Calculated properties

* Cd₂ZnS₂Se (space group P1): HISS calculated largest energy gap near the Fermi level 2.370 eV, calculated HOMO-LUMO energy gap ΔE_HL 2.370 eV
* cinnabar (mercury sulfide), Hf_Hg, 1 in 12: hybrid DFT (HSE06) calculated largest energy gap near the Fermi level 0.266 eV, calculated HOMO-LUMO energy gap ΔE_HL 0.155 eV; vs observed: undoped HgS (P3121): band gap = 2.1 eV (red form)
* K₂Ag₂ZrTe₄ (space group C222), vanadium-for-Zr substitution, 1 in 4: DD-RSH-CAM (remark: doubtful: the step to a band edge, which was taken from another method's bands, may not hold here) calculated largest energy gap near the Fermi level 1.845 eV, calculated HOMO-LUMO energy gap ΔE_HL 1.845 eV
* Cd2HgS3 (space group Cc): evGW0@PBEsol calculated largest energy gap near the Fermi level 0.940 eV, calculated HOMO-LUMO energy gap ΔE_HL 0.940 eV
* Na3Mn2SbO6 (space group C2/m), Pb substituting for Mn, 1 in 6: hybrid DFT (HSE06) calculated largest energy gap near the Fermi level 2.888 eV, calculated HOMO-LUMO energy gap ΔE_HL 2.888 eV, net magnetic moment of the simulation cell (spin only) 5 μ_B, max. atomic spin moment m_s 4.455 μ_B
* LaCu₂InO₄ (space group P3̄m1), V_O (q = 0) (site 2 of 2), 32-atom cell: hybrid DFT (HSE06) calculated largest energy gap near the Fermi level 1.676 eV, calculated HOMO-LUMO energy gap ΔE_HL 1.676 eV
* magnesium metasilicate post-perovskite, Pb_Si, 25% Pb: DD-RSH-CAM (remark: doubtful) calculated largest energy gap near the Fermi level 4.434 eV; vs observed: undoped MgSiO3 (enstatite, Pbca): band gap = 8.8 eV (300 K, normal-incidence specular reflectance)
* delafossite copper aluminum oxide (space group R3̄m), Pb_Cu, 25% Pb: hybrid DFT (HSE06) calculated largest energy gap near the Fermi level 0.653 eV, calculated HOMO-LUMO energy gap ΔE_HL 0.000 eV
* Hg₄SiSe₆ (space group Cc), V_Si (q = 0), 44-atom cell: vdW-DF-cx calculated largest energy gap near the Fermi level 0.276 eV, calculated HOMO-LUMO energy gap ΔE_HL 0.276 eV
* Cd₂Zn₂SeTe₃ (space group C2), I_Te (site 1 of 2), 1 in 12: TASK calculated largest energy gap near the Fermi level 2.050 eV, calculated HOMO-LUMO energy gap ΔE_HL 0.000 eV
* hexagonal diamond Si (space group P63/mmc), Rh substituting for Si, 1 in 36: hybrid DFT (HSE06) calculated largest energy gap near the Fermi level 0.470 eV, calculated HOMO-LUMO energy gap ΔE_HL 0.000 eV; vs observed: undoped Si (4H, P63/mmc): optical gap = 1.2 eV (single crystal)
* cinnabar-type mercury selenide (space group P3₂21): DFT (r2SCAN) calculated largest energy gap near the Fermi level 1.088 eV, calculated HOMO-LUMO energy gap ΔE_HL 1.088 eV; vs observed: HgSe (F-43m): band gap = 0.0 eV (zero-gap material)
* Pb₅SnS₄Se₂ (space group Pm), S_Se (q = 0) (next to 5 Pb and 1 Sn), 24-atom cell: DD-PBE0 calculated largest energy gap near the Fermi level 0.527 eV, calculated HOMO-LUMO energy gap ΔE_HL 0.527 eV
* HgZn₆S₅Se₂ (space group Cm): r2SCAN+D4 calculated largest energy gap near the Fermi level 0.717 eV, calculated HOMO-LUMO energy gap ΔE_HL 0.717 eV
* antifluorite lithium oxide, Ag_Li, 1 in 32: B3LYP calculated largest energy gap near the Fermi level 5.865 eV, calculated HOMO-LUMO energy gap ΔE_HL 5.865 eV; vs observed: undoped Li2O (Fm-3m): band gap = 8.0 eV
* SrMgH₄ (space group Cmc2₁), K_Sr, 8.33% K: hybrid DFT (HSE06) calculated largest energy gap near the Fermi level 3.588 eV, calculated HOMO-LUMO energy gap ΔE_HL 0.000 eV